DFT results

[DFT-r2SCAN] GaSb [Pm-3m]: V/N = 23.0 Å³ per atom
[PW91] ε-elemental iron, uniaxial [11-20] strain of +3% (remark: doubtful): V/N = 10.5 Å³ per atom [observed: unstrained Fe (Im-3m): volume 11.78 Å³/atom (298 K, diffraction)]
[PBE+D3(BJ)] indium(II) sulfide [#160]: density = 4.658 g/cm^3, average distance from each atom to its closest neighbor = 2.533 Å, lattice parameter a = 3.879 Å, lattice parameter c = 24.11 Å, average of the 3 shortest interatomic distances from the S site = 2.533 Å [observed: InS (Pnnm): density 5.18 g/cm³]
[MACE-MPA-0 (machine-learned potential)] CdZnTe2 [P3m1], -3% uniaxial strain along [11-20]: V/N = 32.8 Å³ per atom
[optB86b-vdW] B33 CuZr: DOS within ~0.2 eV of E_F = 0.981 states/eV per atom, average band velocity magnitude at E_F = 2.373 10⁵ m/s
[PBE0@PBE] cubic CsO4Cl [F-43m], +2.4% biaxial strain in the (001) plane: computed minimum direct energy gap = 7.872 eV
[DFT-PBE] CuSbSeTe [#156] (remark: without LO-TO splitting): highest optical phonon frequency at Γ = 181 cm-1
[LAK] CrTeO6 [#31] (remark: doubtful: it includes the strain energy of another functional's geometry): ΔE_f = -1.11 eV atom⁻¹
[rev-vdW-DF2] PbSiPAs [#160], under an applied pressure of 2 GPa: lattice parameter a = 3.399 Å, lattice parameter c = 27.19 Å, density = 6.246 g/cm^3, average distance from each atom to its closest neighbor = 2.427 Å, minimum first-shell distance around P = 2.244 Å, d_max from P to its first coordination shell = 2.244 Å
[AM05] AgLi3H8N4 [#82], -1.5% (001) biaxial strain: V/N = 8.4 Å³ per atom
[DFT-PBE] Fe4CoPtNi2 [#123]: V/N = 12.3 Å³ per atom
[Stillinger-Weber (force field)] MoSTe, 2D slab, biaxial strain ε_∥ = +1%: lowest zone-center optical phonon frequency (negative if imaginary) = 157.2 cm-1
[HSE06@PBE] SnGeSiO6 [#3]: computed minimum direct energy gap = 4.812 eV
[DFT (LDA)] B2NP [R3m], +2% biaxial strain in the (0001) plane: lattice parameter a = 2.933 Å, lattice parameter c = 14.27 Å, density = 3.121 g/cm^3, average distance from each atom to its closest neighbor = 1.687 Å, minimum first-shell distance around P = 1.857 Å, d_max from P to its first coordination shell = 1.944 Å
[PBE+U] CaCdFe4O8 [#160]: computed band gap = 1.09 eV
[DFT-PBE] YPt2Ga2 [I4/mmm], -4.5% biaxial strain in the (110) plane, other dimensions held: average distance from each atom to its closest neighbor = 2.527 Å, minimum first-shell distance around Y = 3.033 Å, d_max from Y to its first coordination shell = 3.273 Å
[SCAN] AgAl [#187]: V/N = 16.2 Å³ per atom [observed: AgAl (R-3m): volume 17.18 Å³/atom (diffraction)]
[SCAN] cubic zirconium(IV) oxide (remark: doubtful; without LO-TO splitting): highest optical phonon frequency at Γ = 560 cm-1 [observed: ZrO2 (monoclinic, P21/c): highest zone-centre phonon 753 cm⁻¹ (powder, Raman spectroscopy)]
[BLYP] MnCoS [#216]: DOS within ~0.4 eV of E_F = 0.653 states/eV per atom, spin polarization near E_F = 95.32 %, largest local spin magnetic moment μ_spin = 3.414 μ_B
[DFT-PBE] Ta3VS10 [P4mm], at 2 GPa: net spin moment = 0.05 Bohr magnetons per atom
[DFT-PBEsol] Ni2SeTe [P-3m1], on the lattice of Cr2SeTe (remark: doubtful): DOS within ~0.2 eV of E_F = 1.055 states/eV per atom
[TASK] ordered MoS0.5SeTe0.5 [#156], uniaxial [0001] strain of -0.75%: computed band gap = 0.42 eV
[DFT-r2SCAN] anhydrous lithium hydroxide [#160], -4.5% strain along [0001], no Poisson relaxation: lowest zone-center optical phonon frequency (negative if imaginary) = 381.3 cm-1, average ε_∞ = 2.452
[PET-OMAD-S (machine-learned potential)] Mo2Si5C7 [#160]: V/N = 11.0 Å³ per atom
[DFT-PBEsol] Pd5CoSi2Ge [Amm2]: d_max from Ge to its first coordination shell = 2.649 Å
[DFT-PBE] Ni2GeAs [Pmmn]: ΔE_f = -0.28 eV atom⁻¹
[rVV10] zinc tungsten oxide [#88] (remark: doubtful): density = 7.425 g/cm^3, lattice parameter c = 11.84 Å [observed: ZnWO4 (P2/c): density 7.8 g/cm³ (experimental density)]
[r²SCAN+rVV10] ordered Ga0.75Al0.25P [#160], under an applied pressure of 6 GPa: reciprocal of the direction-averaged inverse hole effective mass = 0.298 m₀
[PET-OMat-S (machine-learned potential)] PtAs [#194]: arithmetic mean of the Voigt and Reuss shear moduli = 16.17 GPa, Hill Young's modulus E_H = 46.70 GPa, maximum phonon frequency at Γ (simulation cell) = 199.7 cm-1, VRH Poisson's ratio = 0.445
[DFT-PBE] Ti3Nb2Al3 [#193] (remark: doubtful: it includes the strain energy of another functional's geometry): ΔE_f = -0.23 eV atom⁻¹
[HSE03] SnAsSe3, 2D slab, in-plane uniaxial ε = +2.4%, ⊥ shortest lattice translation (remark: doubtful: the k-points may have missed a band edge, or a crossing of bands): electron affinity = 4.44 eV
[DFT-r2SCAN] SbTaBr8 [#10]: conduction-band effective mass = 0.52 m₀